Computed values

r²SCAN+rVV10 predicts that Tl2ZnGeTe4 [I-42m] has a volume per atom of 30 A^3/atom. r²SCAN+U predicts that Mn6Au(P3O10)(P2O7)2 [P21/m] has a volume per atom of 12 A^3/atom. DFT (r2SCAN) predicts that ZrMo3B2C2 [Amm2] has a volume per atom of 11 A^3/atom. HSE06+D3 predicts that Y2GeI2 [R-3m] has a volume per atom of 31 A^3/atom. DFT (r2SCAN) predicts that Y2ZrCo2 [Immm] has a volume per atom of 21 A^3/atom. HSEsol gives BaMg8Hg15Cd8S32 [I-4] a volume per atom of 25 A^3/atom. DFT (r2SCAN) predicts that TbPd5Al2 [I4/mmm] has a volume per atom of 16 A^3/atom. DFT (r2SCAN) predicts that CuHg2GaSe4 [I-42m] has a volume per atom of 25 A^3/atom. r²SCAN+rVV10 gives Ta3Te4Se2 [C2/m] a volume per atom of 25 A^3/atom. r²SCAN+rVV10 predicts that HgCd3Se4 [Pmn21] has a volume per atom of 29 A^3/atom. DFT (r2SCAN) gives zinc-blende tin carbide a volume per atom of 16 A^3/atom. r²SCAN0 predicts that Sr16RuSi7O32 [P1] has a volume per atom of 14 A^3/atom. DFT (r2SCAN) gives NiCuAl [Cmcm] a volume per atom of 12 A^3/atom. DFT (r2SCAN) gives SrZn2Sb2 [P-3m1] a volume per atom of 27 A^3/atom. In the lab, it shows a volume of 27.06 Å³/atom (diffraction). DFT (r2SCAN) gives LaPtGa2 [Cmcm] a volume per atom of 21 A^3/atom. r²SCAN+rVV10 gives NiZr2Te4 [Cm] a volume per atom of 26 A^3/atom.